Simulation summary

orthorhombic bismuth triselenide [Pnma, No. 62] by HSE06@PBE -> theoretical smallest direct gap 1.383 eV; vs observed: Bi2Se3 (trigonal layered, R-3m): band gap 0.2 eV (optical measurement)
rhombohedral ordered Ga0.5In0.5N [R-3m, No. 166] by GW (G0W0@PBE) -> theoretical smallest direct gap 1.229 eV; vs observed: Ga0.5In0.5N (alloy, wurtzite, P63mc): band gap 1.75 eV (film, 295 K, optical absorption)
orthorhombic KLaTi2O6 [Pmm2, No. 25] by LDA -> theoretical smallest direct gap 2.044 eV
cubic barium titanium oxide, applied [110]–[001] shear of +0.75% by PBEsol -> theoretical smallest direct gap 1.850 eV; vs observed: unstrained BaTiO3 (Pm-3m): band gap 3.41 eV (thermal gap from high-temperature equilibrium conductivity (above 600 C), conductivity minimum vs PO2)